Computed values

CsCl-type ScRh | HSE06 hybrid DFT | lattice constant a 3.206 Å [lab value: a = 3.206 Å (experimental lattice constant quoted from earlier work)]